Simulation summary

| formula | symmetry | case | experiment | theory | remark | result |
|---|---|---|---|---|---|---|
| Cu2SnS3 | Cmc21, #36 | (100) surface plane, 5.7-Å-thick slab | Cu2SnS3 (Cc): ionisation energy 5.18 eV (powder, photoemission yield spectroscopy) | r²SCAN | - | ionization potential (IP) 5.51 eV |
| MnCl4 | C2/c | neutral Cl interstitial, 30-atom cell, Mn-rich | - | vdW-DF-C09 | doubtful: it includes the strain energy of another functional's geometry | formation energy E_f 2.04 eV |